DFT (PBE) gives Ni2In-type MnCoGe (under biaxial strain of +1.6% in the (0001) plane) an a-axis lattice constant of 4.145 Å, a c of 5.082 Å, a density of 8.189 g/cc, an average distance from each atom to its closest neighbor of 2.443 Å, a minimum distance from Mn to its nearest neighbors of 2.541 Å and a maximum first-shell Mn–neighbour separation r_max of 2.710 Å. In experiments on MnCoGe (hexagonal Ni2In-type, P63/mmc), a = 4.087, c = 5.316 Å (X-ray diffraction).

rev-vdW-DF2 predicts that Hf1 Mo1 Se4 (P-6m2) (external pressure of 6 GPa) has an a-axis lattice constant of 3.402 Å, a c of 12.14 Å, a density of 8.058 g/cc, an average distance from each atom to its closest neighbor of 2.583 Å and a ⟨d⟩ from the Hf site to its 6 NNs of 2.618 Å.

DFT (PBEsol) gives Pb3Sn3S5Se (Cm) (-3% biaxial strain in the (001) plane) an a-axis lattice constant of 13.37 Å, a unit-cell edge length b of 4.019 Å, a c of 11.80 Å, a density of 6.870 g/cc and a perpendicular strain ε⊥ along the (001) normal of 3.333 %.

DFT-LDA predicts that Cd3 Ga2 O8 Sn1 (Cm) has an a-axis lattice constant of 18.00 Å, a unit-cell edge length b of 3.316 Å, a c of 5.892 Å, a density of 6.885 g/cc, an average distance from each atom to its closest neighbor of 2.007 Å and a conventional-cell β of 97.10 °.

DFT (PBEsol) gives ordered Sn0.5Si0.5C (P6_3mc) (+0.75% [11-20] uniaxial strain) an a-axis lattice constant of 3.322 Å, a c of 10.91 Å, a density of 5.414 g/cc, an average distance from each atom to its closest neighbor of 1.951 Å, a minimum distance from Sn to its nearest neighbors of 2.098 Å and a maximum first-shell Sn–neighbour separation r_max of 2.195 Å.

DFT (PBE) gives SbVC2 (P63mc) an a-axis lattice constant of 3.346 Å, a c of 11.62 Å, a density of 5.799 g/cc and an average distance from each atom to its closest neighbor of 2.045 Å.

DFT (PBEsol) gives Si2 Ta1 Zr1 (Pmmm) an a-axis lattice constant of 3.710 Å, a unit-cell edge length b of 3.792 Å, a c of 4.673 Å, a density of 8.293 g/cc and an average distance from each atom to its closest neighbor of 2.652 Å.

DFT (PBE) gives As1 Co2 S2 Sb1 (P2_1) (under biaxial strain of -0.8% in the (001) plane) an a-axis lattice constant of 5.670 Å, a unit-cell edge length b of 5.674 Å, a c of 5.743 Å, a density of 6.806 g/cc, an average distance from each atom to its closest neighbor of 2.324 Å and a minimum distance from As to its nearest neighbors of 2.380 Å.

DFT (PBEsol) predicts that Co1 K1 O2 (Cmme) (under biaxial strain of +1% in the (110) plane) has an a-axis lattice constant of 5.357 Å, a unit-cell edge length b of 5.282 Å, a c of 7.966 Å, a density of 3.831 g/cc, an average distance from each atom to its closest neighbor of 2.036 Å and a minimum distance from Co to its nearest neighbors of 1.740 Å. When unstrained Co1 K1 O2 (tetragonal, P4/nmm) is measured, the density is 3.65 g/cm³ (powder, directly measured, not X-ray density).

DFT (PBEsol) gives PbSn4S5 (I4/mmm) (-2% uniaxial strain along [110]) an a-axis lattice constant of 4.044 Å, a c of 28.93 Å, a density of 5.915 g/cc, an average distance from each atom to its closest neighbor of 2.827 Å, a minimum distance from S to its nearest neighbors of 2.825 Å and a maximum first-shell S–neighbour separation r_max of 2.967 Å. As measured, unstrained PbSn4S5 (montesite) has a density of 5.66 g/cm³ (natural, massive; species status uncertain).

DFT (PBEsol) predicts that Al2 As3 Ga1 (I-4m2) has an a-axis lattice constant of 4.018 Å, a c of 16.99 Å, a density of 4.220 g/cc and an average distance from each atom to its closest neighbor of 2.457 Å.

PBE+U predicts that F9 Fe1 Mn2 Rb3 (P6_3/mmc) has an a-axis lattice constant of 6.164 Å and a c of 14.96 Å.

r²SCAN+D3(BJ) gives H2 O4 Te1 (P2_12_12_1) (under biaxial strain of -0.75% in the (001) plane) an a-axis lattice constant of 4.611 Å, a unit-cell edge length b of 7.634 Å, a c of 8.645 Å, a density of 4.226 g/cc, an average distance from each atom to its closest neighbor of 1.323 Å and a minimum distance from H to its nearest neighbors of 0.986 Å.

DFT (PBEsol) gives GdRh3B (Pm-3m) an a-axis lattice constant of 4.163 Å, a density of 10.97 g/cc, an average distance from each atom to its closest neighbor of 2.254 Å, a minimum distance from Rh to its nearest neighbors of 2.081 Å and a maximum first-shell Rh–neighbour separation r_max of 2.081 Å. In the lab, it shows a = 4.166 Å (cubic perovskite, 13 K, powder XRD).

DFT (PBE) gives TiSiC2 (Cm) (+0.8% biaxial strain in the (001) plane) an a-axis lattice constant of 37.16 Å, a unit-cell edge length b of 3.235 Å, a c of 5.574 Å, a density of 3.473 g/cc, an average distance from each atom to its closest neighbor of 1.938 Å and a minimum distance from C to its nearest neighbors of 1.871 Å.

DFT (PBEsol) predicts that Ba1 O6 Ru2 Sr1 (Amm2) (under biaxial strain of +2.4% in the (001) plane) has an a-axis lattice constant of 7.629 Å, a unit-cell edge length b of 3.318 Å, a c of 10.05 Å, a density of 6.827 g/cc, an average distance from each atom to its closest neighbor of 2.124 Å and a minimum distance from Sr to its nearest neighbors of 2.534 Å.

DFT (PBEsol) gives Al1 Co1 (P2_13) (under biaxial strain of +1.5% in the (111) plane) an a-axis lattice constant of 4.572 Å, a density of 5.974 g/cc, an average distance from each atom to its closest neighbor of 2.374 Å, a minimum distance from Al to its nearest neighbors of 2.351 Å, a maximum first-shell Al–neighbour separation r_max of 2.863 Å and a perpendicular strain ε⊥ along the (111) normal of -1.218 %. Measurements on unstrained Al1 Co1 (Pm-3m) find a density of 6.04 g/cm³.

DFT (PBE) predicts that Ti3Nb (Imm2) has an a-axis lattice constant of 2.819 Å, a unit-cell edge length b of 9.443 Å, a c of 5.270 Å, a density of 5.599 g/cc, an average distance from each atom to its closest neighbor of 2.756 Å and a minimum distance from Ti to its nearest neighbors of 2.739 Å.

DFT (PBEsol) gives Al2 Ga1 In1 N4 (P3m1) (+1% [1-100] uniaxial strain) an a-axis lattice constant of 3.245 Å, a c of 10.55 Å, a density of 5.119 g/cc, an average distance from each atom to its closest neighbor of 1.930 Å, a minimum distance from N to its nearest neighbors of 1.871 Å and a maximum first-shell N–neighbour separation r_max of 2.183 Å.

DFT (PBEsol) gives a freestanding sheet of Pd1 Se6 Ta2 (uniaxial strain of -0.8% in the sheet plane, transverse to the shortest primitive vector) an a-axis lattice constant of 3.351 Å, a unit-cell edge length b of 18.60 Å, an average distance from each atom to its closest neighbor of 2.516 Å, a thickness d from the bottommost to the topmost atom of 3.928 Å, a minimum distance from Pd to its nearest neighbors of 2.443 Å and a maximum first-shell Pd–neighbour separation r_max of 2.447 Å.

DFT (PBEsol) predicts that Au1 Ni1 O2 (P6_3/mmc) has an a-axis lattice constant of 2.918 Å, a c of 12.10 Å, a density of 10.71 g/cc and an average distance from each atom to its closest neighbor of 1.971 Å.

DFT (PBE) predicts that Ag3 As1 Se3 (R3c) (under biaxial strain of -2% in the (0001) plane) has an a-axis lattice constant of 11.19 Å, a c of 9.693 Å, a density of 6.021 g/cc, an average distance from each atom to its closest neighbor of 2.498 Å, a minimum distance from Ag to its nearest neighbors of 2.555 Å and a maximum first-shell Ag–neighbour separation r_max of 2.864 Å. In the lab, unstrained Ag3 As1 Se3 (R3c) shows a = 11.299, c = 8.759 Å (diffraction).

DFT (PBEsol) gives ordered W0.5Mo0.5N (P3m1) (under biaxial strain of -3% in the (0001) plane) an a-axis lattice constant of 2.818 Å, a c of 6.452 Å, a density of 11.52 g/cc, an average distance from each atom to its closest neighbor of 1.992 Å, a minimum distance from N to its nearest neighbors of 1.988 Å and a maximum first-shell N–neighbour separation r_max of 2.050 Å.

PBE+D3(BJ) gives alpha-TiNBr (under biaxial strain of -0.75% in the (001) plane) an a-axis lattice constant of 3.322 Å, a unit-cell edge length b of 3.896 Å, a c of 8.315 Å, a density of 4.376 g/cc, an average distance from each atom to its closest neighbor of 2.189 Å and a minimum distance from Ti to its nearest neighbors of 1.988 Å. Measurements on TiNBr (Pmmn) find a = 3.927, b = 3.349, c = 8.332 Å (on the paper's own axes).